Simulation summary

Li₂LuNaP₂ (P-3m1, no. 164); hybrid DFT (HSE06); computed bandgap energy: 1.16 eV
AlFe₂GaH₁₂K₂ (C2, no. 5), biaxially strained by +3% in the (001) plane; hybrid DFT (HSE06); computed bandgap energy: 3.47 eV
AsNS2F6 (C2/m), at 2 GPa; N12-SX; computed bandgap energy: 3.35 eV
S₂Si (C2, no. 5); LC-ωPBE; computed bandgap energy: 9.43 eV
AuBa₆In (I4/mmm, no. 139); DFT-PBEsol; computed bandgap energy: 0.00 eV
InS2 (P-3m1); GW (G0W0@PBE); computed bandgap energy: 0.00 eV
Cd₅Hg₂S₇ (I-4m2, no. 119); DFT-PBEsol; computed bandgap energy: 0.42 eV
CdPb₃SSe₃ (Amm2, no. 38), Pm ordering; DFT-PBEsol; computed bandgap energy: 0.00 eV
6H-Ba₃O₉SrTa₂; DD-r²SCANH; computed bandgap energy: 6.88 eV
Cu₂ErMg (Fm-3m, no. 225); hybrid DFT (HSE06) (remark: not the ground state); computed bandgap energy: 0.00 eV
CdHgMg₃SeTe₄ (Cm, no. 8); DD-RSH-CAM; computed bandgap energy: 2.32 eV
C10H6S2 (P-1), at 1 GPa; HSE06+D3(BJ); computed bandgap energy: 3.02 eV
Mg₃N₂ (P-3m1, no. 164), biaxially strained by -1.5% in the (11-20) plane; mBJ; computed bandgap energy: 3.10 eV; vs expt.: unstrained Mg3N2 (Ia-3): band gap = 2.8 eV
O₂RbSm (R-3m, no. 166), +0.75% uniaxial deformation along [0001]; hybrid DFT (HSE06); computed bandgap energy: 0.00 eV
CdIn₂S₄ (R3m, no. 160); CAM-B3LYP; computed bandgap energy: 3.20 eV; vs expt.: CdIn2S4 (spinel, Fd-3m): band gap = 2.3 eV
CNORb (R3m, no. 160); DD-RSH-CAM; computed bandgap energy: 8.84 eV
AsGa₅Sb₄ (I-4, no. 82), in the unit cell of In₅AsSb₄; TASK; computed bandgap energy: 0.00 eV; vs expt.: unstrained GaAs0.2Sb0.8 (alloy, F-43m): band gap = 0.68 eV (polycrystal, 300 K, optical)
Al₆As₅Sb (Pm, no. 6); DFT (r2SCAN); computed bandgap energy: 1.25 eV
WNb2S6 (P-6m2); r²SCAN+D3(BJ); computed bandgap energy: 0.00 eV
As₂GaIn₅Sb₄ (Cm, no. 8), biaxially strained by +1% in the (010) plane; r²SCAN+rVV10; computed bandgap energy: 0.00 eV
NO (P2₁/c, no. 14); HSE06+D3(BJ); computed bandgap energy: 4.28 eV
La2BiAs (P4/mmm), at 1 GPa; DFT-PBEsol; computed bandgap energy: 0.00 eV
C₇Si₅Ti₂ (R3m, no. 160); DFT (r2SCAN); computed bandgap energy: 1.26 eV
Al₅Cu₂Ta (I4/mmm, no. 139); hybrid DFT (HSE06); computed bandgap energy: 0.00 eV
MnNiPt₆ (I4/mmm, no. 139); v2-sregTM; computed bandgap energy: 0.00 eV
GaMg (C2/m, no. 12), +0.8% uniaxial deformation along [001]; vdW-DF-cx; computed bandgap energy: 0.00 eV
C₂CaGeO₆ (R-3, no. 148); DFT-PBEsol; computed bandgap energy: 3.45 eV
HgSn4S2Te3 (I4/mmm); hybrid DFT (HSE06); computed bandgap energy: 0.00 eV
C₄Te₆ (P2₁/c, no. 14); SCAN+rVV10; computed bandgap energy: 0.32 eV
AgFLaSb (P4/nmm, no. 129), -1% uniaxial deformation along [001]; HSEsol (remark: doubtful: the gap is so narrow that the bands may be crossed or inverted); computed bandgap energy: 0.13 eV
BNi₂ (I4/mcm, no. 140), under +6.75% shear between [001] and [100]; SCAN; computed bandgap energy: 0.00 eV; vs expt.: unstrained BNi2 (I4/mcm): band gap = 0 eV (metallic, no gap)
L12 Fe₃Ga, +1.5% strain along the [111] axis, no transverse cell relaxation; hybrid DFT (HSE06); computed bandgap energy: 0.00 eV